Calculated properties

Compound & Space group & experiment & Method & Remark & Result \\
\hline
AlCoFe$_{2}$ & P4/mmm & - & MACE-MPA-0 (machine-learned potential) & doubtful: it relaxed to a cell whose proportions differ from the given one's by over 8% & elastic stiffness constant C$_{44}$ 135.1 GPa \\
SSeTeZn$_{3}$ & P3m1 & - & Stillinger-Weber (force field) & - & elastic stiffness constant C$_{44}$ 29.62 GPa \\
HfTa$_{4}$C$_{5}$ (tetratantalum hafnium pentacarbide) & R$\bar{3}$m & - & MACE-MPA-0 (machine-learned potential) & - & elastic stiffness constant C$_{44}$ 244.3 GPa; VRH Poisson's ratio 0.247 \\
GaP$_{6}$Sb & R3m & - & PET-OMAD-S (machine-learned potential) & - & elastic stiffness constant C$_{44}$ 33.37 GPa; VRH Poisson's ratio 0.243; speed of sound (longitudinal, polycrystalline) 4.836 km/s; aggregate shear-wave velocity V$_{S}$ 2.818 km/s; θ$_{D}$ from the mean sound velocity 349.8 K \\
PaPt3 & P63/mmc & - & MACE-MPA-0 (machine-learned potential) & - & elastic stiffness constant C$_{44}$ 51.42 GPa; VRH Poisson's ratio 0.370; speed of sound (longitudinal, polycrystalline) 3.987 km/s; aggregate shear-wave velocity V$_{S}$ 1.813 km/s; θ$_{D}$ from the mean sound velocity 231.4 K \\
PtZnZr$_{2}$ & P4mm & - & SevenNet-l3i5 (machine-learned potential) & - & elastic stiffness constant C$_{44}$ 43.18 GPa \\
Fe$_{2}$PdPt & I4/mmm & - & EAM (force field) & - & elastic stiffness constant C$_{44}$ 91.55 GPa; VRH Poisson's ratio 0.369; speed of sound (longitudinal, polycrystalline) 4.516 km/s; aggregate shear-wave velocity V$_{S}$ 2.055 km/s; θ$_{D}$ from the mean sound velocity 293.4 K \\
CrMoN2 & P63/mmc & - & SevenNet-0 (machine-learned potential) & - & elastic stiffness constant C$_{44}$ 38.54 GPa; VRH Poisson's ratio 0.363 \\
CoFeMnNi$_{5}$ & P4/mmm & - & PET-OMat-S (machine-learned potential) & - & elastic stiffness constant C$_{44}$ 116.1 GPa; frequency of the highest optical mode at Γ in the computed cell 291.2 1/cm \\
AsBi$_{4}$Ga$_{4}$In$_{4}$Sb$_{3}$ & R3m & - & PET-OMAD-S (machine-learned potential) & - & elastic stiffness constant C$_{44}$ 16.24 GPa; frequency of the highest optical mode at Γ in the computed cell 200.7 1/cm; alloy formation enthalpy from the R3m parent compounds InGaSbBi and InGaAsBi 12.54 meV/atom \\
C$_{2}$PbSi & P3m1 & - & PET-MAD-S 1.6+D3(BJ) (machine-learned potential) & - & elastic stiffness constant C$_{44}$ 63.60 GPa \\
chalcopyrite copper indium diselenide & I$\bar{4}$2d & Poisson's ratio 0.35 (polycrystal, 295 K, from pulse-echo speeds of sound), longitudinal speed of sound 4.143 km/s (polycrystal, 295 K, ultrasonic pulse-echo), transverse speed of sound 2.1 km/s (diamond-like, literature experiment), Debye temperature 222 K & r2SCAN+rVV10 & - & elastic stiffness constant C$_{44}$ 32.85 GPa; VRH Poisson's ratio 0.342; speed of sound (longitudinal, polycrystalline) 4.064 km/s; aggregate shear-wave velocity V$_{S}$ 1.991 km/s; θ$_{D}$ from the mean sound velocity 230.1 K \\
AgIn$_{3}$Ni & P3m1 & - & MACE-MPA-0 (machine-learned potential) & - & elastic stiffness constant C$_{44}$ 25.45 GPa; VRH Poisson's ratio 0.349; speed of sound (longitudinal, polycrystalline) 3.548 km/s; aggregate shear-wave velocity V$_{S}$ 1.709 km/s; θ$_{D}$ from the mean sound velocity 208.5 K \\
AsNaZn & P4/nmm & - & PBEsol & - & elastic stiffness constant C$_{44}$ 21.47 GPa; VRH Poisson's ratio 0.264; speed of sound (longitudinal, polycrystalline) 4.027 km/s; aggregate shear-wave velocity V$_{S}$ 2.279 km/s; θ$_{D}$ from the mean sound velocity 278.3 K \\
In$_{2}$PSb & R3m & - & PET-OMAD-S (machine-learned potential) & - & elastic stiffness constant C$_{44}$ 18.75 GPa; VRH Poisson's ratio 0.312; H$_{V}$ (empirical estimate) 3.239 GPa \\
L10 NiPd & - & - & MACE-MPA-0 (machine-learned potential) & - & elastic stiffness constant C$_{44}$ 113.2 GPa; VRH Poisson's ratio 0.316; speed of sound (longitudinal, polycrystalline) 5.138 km/s; aggregate shear-wave velocity V$_{S}$ 2.667 km/s; θ$_{D}$ from the mean sound velocity 375.6 K \\
Ge$_{2}$HfO$_{8}$Zr & I$\bar{4}$ & - & PBE & - & elastic stiffness constant C$_{44}$ 67.82 GPa; VRH Poisson's ratio 0.315; speed of sound (longitudinal, polycrystalline) 6.774 km/s; aggregate shear-wave velocity V$_{S}$ 3.517 km/s; θ$_{D}$ from the mean sound velocity 531.9 K \\
HfN$_{6}$W$_{3}$Zr$_{2}$ & P$\bar{6}$ & - & PET-OMat-S (machine-learned potential) & - & elastic stiffness constant C$_{44}$ 155.2 GPa; frequency of the highest optical mode at Γ in the computed cell 652.2 1/cm; alloy formation enthalpy from the P$\bar{6}$ parent compounds HfWN$_{2}$ and ZrWN$_{2}$ 8.275 meV/atom; VRH Poisson's ratio 0.277; speed of sound (longitudinal, polycrystalline) 6.369 km/s; aggregate shear-wave velocity V$_{S}$ 3.537 km/s \\
Al$_{2}$As$_{3}$GaMgMn$_{6}$ & P$\bar{6}$m2 & - & PET-OMat-S (machine-learned potential) & - & elastic stiffness constant C$_{44}$ 52.19 GPa; frequency of the highest optical mode at Γ in the computed cell 395.1 1/cm; alloy formation enthalpy from the P$\bar{6}$m2 parent compounds MgMn$_{6}$Ga$_{3}$As$_{3}$ and MgMn$_{6}$Al$_{3}$As$_{3}$ 1.018 meV/atom; VRH Poisson's ratio 0.241; speed of sound (longitudinal, polycrystalline) 5.740 km/s; aggregate shear-wave velocity V$_{S}$ 3.354 km/s \\
GeSeSn$_{2}$Te$_{2}$ & P3m1 & - & PET-OMat-S (machine-learned potential) & - & elastic stiffness constant C$_{44}$ 19.07 GPa; VRH Poisson's ratio 0.265; speed of sound (longitudinal, polycrystalline) 2.909 km/s; aggregate shear-wave velocity V$_{S}$ 1.646 km/s; θ$_{D}$ from the mean sound velocity 175.3 K \\
Cd$_{2}$HgSeTe$_{2}$ & P3m1 & - & Stillinger-Weber (force field) & - & elastic stiffness constant C$_{44}$ 18.31 GPa; VRH Poisson's ratio 0.307; speed of sound (longitudinal, polycrystalline) 3.318 km/s; aggregate shear-wave velocity V$_{S}$ 1.752 km/s; θ$_{D}$ from the mean sound velocity 184.1 K \\
AgAs$_{2}$CuMg$_{2}$ & P$\bar{4}$m2 & - & SevenNet-0 (machine-learned potential) & - & elastic stiffness constant C$_{44}$ 5.03 GPa; VRH Poisson's ratio 0.427; speed of sound (longitudinal, polycrystalline) 4.039 km/s; aggregate shear-wave velocity V$_{S}$ 1.443 km/s; θ$_{D}$ from the mean sound velocity 185.8 K \\
Hg$_{3}$MgO$_{2}$S$_{2}$ & P3m1 & - & MACE-MPA-0 (machine-learned potential) & - & elastic stiffness constant C$_{44}$ 10.04 GPa; frequency of the highest optical mode at Γ in the computed cell 426.2 1/cm; VRH Poisson's ratio 0.387; speed of sound (longitudinal, polycrystalline) 3.224 km/s; aggregate shear-wave velocity V$_{S}$ 1.382 km/s; θ$_{D}$ from the mean sound velocity 169.1 K \\
As$_{2}$In$_{5}$Sb$_{3}$ & R3m & - & PET-OMat-S (machine-learned potential) & - & elastic stiffness constant C$_{44}$ 16.04 GPa; VRH Poisson's ratio 0.297; H$_{V}$ (empirical estimate) 2.831 GPa; speed of sound (longitudinal, polycrystalline) 3.478 km/s; aggregate shear-wave velocity V$_{S}$ 1.870 km/s; θ$_{D}$ from the mean sound velocity 192.4 K \\